DFT results

crystal, space group, system, theory, volume [Å³/atom], experiment
orthorhombic tridymite (silicon(IV) oxide), C222_1, [010] axis strained uniaxially by -4.5%, PET-OMAD-S (machine-learned potential), 15.2, unstrained SiO2 (C2221): volume = 15.08 Å³/atom (diffraction)
Ba4InNbO8, C2/m, P = 3 GPa, MACE-MPA-0 (machine-learned potential), 16.8, -
AgNO2 (silver(I) nitrite), Imm2, [100] axis strained uniaxially by -1.2%, r2SCAN+D3(BJ), 12.9, unstrained AgNO2 (Imm2): volume = 14.10 Å³/atom (diffraction)
YLiSi, P-62m, -, DFT (PBE), 20.1, -
Ce2HfO6, I4/mmm, -, MACE-MPA-0 (machine-learned potential), 12.7, -
SnSi4CGe4, Cm, +0.8% biaxial strain in the (001) plane, PET-MAD-S 1.6 (machine-learned potential), 20.0, -
InGa2BN4, Cm, -, PBE+D3(BJ), 10.9, -
CdHg2Te3, Imm2, -, RPBE, 37.1, -
Sn2C3Si3, Cm, [001] axis strained uniaxially by +2.25%, DFT (LDA), 14.8, -
TaTi3Se8, P-3m1, -, PBE+D3(BJ), 20.6, -
FeCoPdNi, Pmmm, -, SevenNet-l3i5 (machine-learned potential), 12.3, -
VMnZn6, P4/mmm, -, DFT (LDA), 12.5, -
ScSr2TaO6, Pmm2, [100] axis strained uniaxially by +1%, DFT (PBE), 13.7, -
K2TiMoO6, P4/mmm, P = 20 GPa, PET-OMat-S (machine-learned potential), 11.2, -
Fe2Co3Ni3, P4mm, +3% biaxial strain in the (110) plane, EAM (force field), 11.6, -
A15 Nb3Ga, Pm-3n, +1.5% uniaxial strain along [001], DFT (PBE), 17.4, unstrained Nb3Ga (Pm-3n): volume = 17.21 Å³/atom (diffraction)
hcp cobalt metal, P6_3/mmc, P = 15 GPa, MEAM (force field), 10.3, Co (P63/mmc) at ambient pressure: volume = 11.07 Å³/atom (diffraction)
PtCo2NiSi4, Pm, -, PET-OMat-S (machine-learned potential), 12.8, -
SbTe, P63/mmc, started as NiAs type, DFT (PBEsol), 29.4, -
hexagonal delafossite ScCuO2, -, -, DFT (PBEsol), 12.5, "volume = 12.79 Å³/atom (250 K, diffraction)"
In2GaAlO6, R3, -, DFT (r2SCAN), 10.8, -
Ga3Al3As2PSb3, P31m, "P31m-ordered, unlike-pair fraction 33%", DFT (PBE), 26.1, -
BaSrTi2O6 (BST 50/50), Amm2, -, PET-MAD-S 1.6 (machine-learned potential), 12.5, -
CsICl2 (cesium dichloroiodate), R-3m, -, DFT (LDA), 31.4, volume = 35.27 Å³/atom (diffraction)